GGA-PBEsol predicts that cubic BiLi$_5$O (F-43m) (at 2 GPa) has an electron effective mass of 0.05 m₀.
r2SCAN+D3(BJ)-ATM gives quartz (silica) (P3$_2$21) (+1% biaxial strain in the (0001) plane) (remark: without LO-TO splitting) a highest Γ-point phonon frequency of 1162 cm^-1. In experiments on unstrained SiO2 (P3221), the highest zone-centre phonon is 1157 cm⁻¹ (1.5 K, infrared reflectivity fit).